compound, symmetry, case, theory, remark, result, experiment
KRbBr2F2, Cmme, 2 + 2 superlattice, PET-MAD-S 1.6+D3(BJ) (machine-learned potential), -, V/N 24.8 Å3/atom, -
ZrNiAuSi2, "I-4m2, No. 119", -, PET-OMat-S (machine-learned potential), -, V/N 15.5 Å3/atom, -
Ga4P2SbAs, Pm, 2 + 2 superlattice, r²SCAN, -, ΔEf -0.37 eV per atom, -
BiInP2, "R3m, No. 160", -, HSE06, -, DOS within ~0.4 eV of EF 0.302 states/eV per atom, -
TiTaMoCo, Imm2, -, GGA-PBEsol, -, V/N 14.7 Å3/atom, -
LiSmTe2, "R-3m, No. 166", -, r²SCAN, -, ΔEf -1.44 eV per atom, -
MnCr, P4/nmm, 2 + 2 superlattice, MEAM (force field), -, V/N 12.2 Å3/atom, -
Hf2C, "Fd-3m, No. 227", -, PET-OMAD-S (machine-learned potential), -, V/N 16.2 Å3/atom, -
wurtzite GaP, "P63mc, No. 186", -, r2SCAN+rVV10, doubtful, me* 0.32 m₀, "GaP (F-43m): electron mass = 0.25 m_e (n-type, cyclotron mass, B along [100], pulsed-field cyclotron resonance)"
SnSeS, "I212121, No. 24", (1+1) SL, DD-RSH-CAM, -, computed band gap Eg 3.11 eV, "SnSeS (alloy, P-3m1): band gap = 1.59 eV (nanostructure, diffuse reflectance)"
Ni2AsSe2, -, "sheet, bilayer, 0° twist, Se atop As", r²SCAN, -, work function Φ 5.37 eV, -
MnNiSeS, "Pmm2, No. 25", (1+1) SL, optPBE-vdW, -, R at 589 nm 41.43 %; refractive index n (λ = 589 nm) 2.772; optical constant k at λ = 589 nm 2.169; refractive index n (λ = 193 nm) 1.641; optical constant k at λ = 193 nm 1.333, -
Y4CdPdAg2, "P4/nmm, No. 129", (2+2) SL, r²SCAN, -, DOS within ~0.4 eV of EF 0.655 states/eV per atom, -
PbZnSbF, P4/nmm, -, GGA-PBEsol, -, ΔEf -0.81 eV per atom, -
wurtzite-derived Zn2SbN3, -, -, r²SCAN, -, me* 0.09 m₀, -
LuKF4, "P4/mmm, No. 123", -, r²SCAN, -, computed band gap Eg 6.68 eV, -
Sr2Li2BiSbTe6, "Pm, No. 6", (1+1) SL, AM05, -, me* 0.19 m₀, -
Ga2B2P3Sb, P3m1, -, MACE-MPA-0 (machine-learned potential), -, C44 0.83 GPa; highest zone-center phonon frequency of the computed cell 531.5 cm^-1; ν (Hill average) 0.357, -
Nb6AlSb, "Pm-3, No. 200", (1+1) SL, SevenNet-0 (machine-learned potential), -, V/N 18.3 Å3/atom, -
VFe2NiPt, "P2/m, No. 10", (1+1) SL, MACE-MPA-0 (machine-learned potential), -, V/N 12.7 Å3/atom, -
ordered Cd0.5Hg0.5SnSe, "Pmma, No. 51", (2+2) SL, GGA-PBEsol, doubtful, DOS within ~0.4 eV of EF 0.170 states/eV per atom, -
Cs2AuCuTe2, "C2/m, No. 12", -, GGA-PBEsol, -, θD^el 90.96 K, -
Sr3NBi, "P63/mmc, No. 194", -, r2SCAN+rVV10, -, ΔEf -1.10 eV per atom, -
Ba2Sr2AgAuO4F2, C2/m, 4 + 4 superlattice, r²SCAN, -, computed band gap Eg 2.65 eV, -